Calculated properties

At the optB86b-vdW level, CrAs [Pnma] shows a lattice constant a of 5.509 Å, a lattice constant b of 3.598 Å and a lattice constant c of 6.080 Å. As measured, CrAs (Pnma) has a = 5.741, b = 3.486, c = 6.222 Å (diffraction, on the paper's own axes).

At the r²SCAN level, hexagonal Si<sub>2</sub>V shows a lattice constant c of 6.331 Å. Experimentally, it has a = 4.56, c = 6.36 Å (C40).

At the r²SCANh level, Ba<sub>4</sub>Cl<sub>2</sub>Ge<sub>3</sub>S<sub>9</sub> [P6<sub>3</sub>, no. 173] shows a theoretical least direct gap of 3.86 eV. When it is measured, the band gap is 2.91 eV (hexagonal).

At the r²SCANh level, wurtzite SZn [P6<sub>3</sub>mc, no. 186] (with r2SCAN cell and atomic positions) shows a theoretical least direct gap of 3.45 eV. In the lab, it shows a band gap of 3.91 eV (2H, 2 K, gap at Gamma).